Formula	Symmetry	measured	Functional	Magnetization M [Bohr magnetons per atom]
double perovskite Ca2AlNbO6	-	-	DFT-r2SCAN	0.00
tetragonal CdSiP2	I-42d, no. 122	-	r²SCAN+rVV10	0.00
Cr2O3	Pbcn	-	DFT-r2SCAN	0.00
monoclinic ScTaO4	C2/m, no. 12	-	DFT-r2SCAN	0.00
monoclinic Zr2TeO7	P2_1/c, no. 14	-	DFT-r2SCAN	0.00
Ca4CdO5	C2/m	-	DFT-r2SCAN	0.00
monoclinic HgSn4Se4	C2/m, no. 12	-	r²SCAN+rVV10	0.00
clinopyroxene MgGeO3	-	-	r²SCAN+rVV10	0.00
monoclinic Al5Mo7N14	Cm, no. 8	-	DFT-r2SCAN	0.00
HfMo2	Fd-3m	-	DFT-r2SCAN	0.00
tetragonal MnCoNiGa	P4/nmm, no. 129	MnCoNiGa (F-43m): saturation moment per atom = 1.117 μB (5 K, SQUID magnetometry)	DFT-r2SCAN	1.25
tetragonal Ti2Bi	I4_1/acd, no. 142	-	DFT-r2SCAN	0.00
tetragonal PtCu	P4/mmm, no. 123	-	DFT-r2SCAN	0.00
trigonal Y2Cu2O2(OH)SeS	P-3m1, no. 164	-	r²SCAN+D4	0.00
hexagonal Ba3Rh2O9	P6_3/mmc, no. 194	-	DFT-r2SCAN	0.00
rhombohedral InGeI3	R-3, no. 148	-	r²SCAN+rVV10	0.00
monoclinic KC2HO2N10·H2O	P2_1/c, no. 14	-	DFT-r2SCAN	0.00
monoclinic AgVF6	C2/m, no. 12	-	DFT-r2SCAN	0.00
tetragonal Ta2O5	I-4, no. 82	-	DFT-HSE06	0.00
orthorhombic SrCaSi	Pnma, no. 62	-	DFT-PBEsol	0.00
cubic La4Pb3	I-43d, no. 220	-	DFT-r2SCAN	0.00
Cu3Ge	Pm-3m	-	DFT-r2SCAN	0.00
L12 NiPt3	Pm-3m, no. 221	-	DFT-r2SCAN	0.00
orthorhombic ordered Mg0.2Zn0.8O	Cmc2_1, no. 36	-	DFT-HSE06	0.00
triclinic CdZn36Mn2PtTe40	P1, no. 1	-	DFT-r2SCAN	0.00
cubic TiCoZn2	F-43m, no. 216	-	DFT-r2SCAN	0.00
tetragonal Fe8Ga	I4/mmm, no. 139	-	DFT-r2SCAN	2.32
orthorhombic Sr23HgZr4O32	Amm2, no. 38	-	DFT-r2SCAN	0.00
tetragonal Co5BeGa4	P4/mmm, no. 123	-	DFT-r2SCAN	0.00
rhombohedral Bi2Se3	R-3m, no. 166	-	HSE06+D3	0.00
rhombohedral Ga2Al2Ge3SiSe4	R3m, no. 160	-	r²SCAN+rVV10	0.00
monoclinic W4MoCrZn6Al12	Pm, no. 6	-	r²SCAN+rVV10	0.00